Simulation summary

GW (G0W0@r2SCAN) run on orthorhombic Li2H4O2BrI [Pmm2], ε_[001] = -0.5%, uniaxial finished: calculated min. direct gap = 6.551 eV
TASK run on β-krypton difluoride finished: calculated min. direct gap = 3.937 eV
DFT-HSE06 run on orthorhombic CdHgBeTe3 [Imm2] finished: calculated min. direct gap = 1.389 eV
DFT-r2SCAN run on ScZn2SbO6 [R3] finished: calculated min. direct gap = 3.351 eV
DFT-HSE06 run on Mg3Cd2ZnS6 [P-4m2] finished: calculated min. direct gap = 3.308 eV
DFT (LDA) run on tetragonal AlB4N5 [I-4m2] finished: calculated min. direct gap = 3.602 eV
DFT-HSE06 run on In4AlAs2P3 [Imm2] finished: calculated min. direct gap = 1.270 eV, hole eff. mass (directional harmonic avg.) = 0.187 m_0
PBE0 run on As2Se3 [C2/m], -1.5% uniaxial strain along [010], other dimensions held finished: calculated min. direct gap = 1.710 eV; vs experiment: unstrained As2Se3 (phase not stated): smallest direct gap = 2.2 eV (single crystal, optical absorption and photoconduction)
TASK run on tetragonal AlAuMg2Te4 [I-42m] finished: calculated min. direct gap = 2.353 eV
DFT-HSE06 run on TiO2 [P21/c] finished: calculated min. direct gap = 5.003 eV; vs experiment: TiO2 (anatase, I41/amd): smallest direct gap = 3.5 eV
r2SCAN0 run on triclinic C2INO [P-1], at 4 gigapascals finished: calculated min. direct gap = 3.162 eV
GW (G0W0@r2SCAN) run on orthorhombic CdSr2S3 [Immm] finished: calculated min. direct gap = 3.446 eV
B3PW91 run on tetragonal ordered Zn0.5Cd0.5SnSb2 [I-4] finished: calculated min. direct gap = 0.277 eV
GW (G0W0@r2SCAN) run on trigonal AlB2N3 [P3m1] finished: calculated min. direct gap = 6.177 eV
DFT-r2SCAN run on BaZrO3 [I4/mcm] (remark: doubtful) finished: calculated min. direct gap = 3.732 eV; vs experiment: BaZrO3 (cubic perovskite, Pm-3m): smallest direct gap = 4.89 eV (UV-visible transmittance)
HSE06+D3 run on rhombohedral AgScTe2 [R3m] finished: calculated min. direct gap = 1.830 eV, energy relative to the P-3m1 phase = -5.84 meV per atom
HSE06+D3(BJ) run on ZnPS3 [C2/m] finished: calculated min. direct gap = 3.529 eV
DFT-HSE06 run on rhombohedral Ba2AsI [R-3m] finished: calculated min. direct gap = 1.900 eV, hole eff. mass (directional harmonic avg.) = 1.345 m_0
AM05 run on 4H-zinc sulfide, uniaxial ε_[11-20] = +2.4%, ε_⊥ = 0 finished: calculated min. direct gap = 2.078 eV; vs experiment: unstrained ZnS (4H, P63mc): band gap = 3.85 eV
r2SCAN+D3(BJ) run on orthorhombic Sb2Se3 [Pnma] finished: calculated min. direct gap = 1.151 eV; vs experiment: smallest direct gap = 1.22 eV
DFT-HSE06 run on BaSrB2S5 [P1] finished: calculated min. direct gap = 3.562 eV
GW (G0W0@r2SCAN) run on tetragonal krypton dichloride [P42/mnm] finished: calculated min. direct gap = 7.508 eV
DFT-r2SCAN run on rhombohedral In2YNaBr6 [R3] finished: calculated min. direct gap = 3.691 eV
DFT-r2SCAN run on SrMoO4 [I41/amd], on the lattice of BaMoO4 finished: calculated min. direct gap = 4.353 eV
DD-PBE0 run on trigonal lithium hexafluorotitanate [P-31m] finished: calculated min. direct gap = 9.294 eV
B1WC run on cubic HfNH [F-43m] finished: calculated min. direct gap = 3.236 eV
DFT-HSE06 run on tetragonal GaTlLi2Te4 [I-4] finished: calculated min. direct gap = 1.743 eV
r2SCAN+D3(BJ) run on tetragonal Mg2SrAs2 [I4/mmm] finished: calculated min. direct gap = 1.560 eV
DFT-HSE06 run on tetragonal ordered CdS0.8Se0.2 [I-4] finished: calculated min. direct gap = 1.986 eV
GW (G0W0@r2SCAN) run on tetragonal RbCsGeBr4 [I4mm], under biaxial strain of -2% in the (110) plane finished: calculated min. direct gap = 2.155 eV
DFT-HSE06 run on MgCu2GeTe4 [I-42m], on the lattice of MgCu2SiTe4 finished: calculated min. direct gap = 0.979 eV
DFT-HSE06 run on monoclinic YCuSrSe3 [P21/m] finished: calculated min. direct gap = 1.546 eV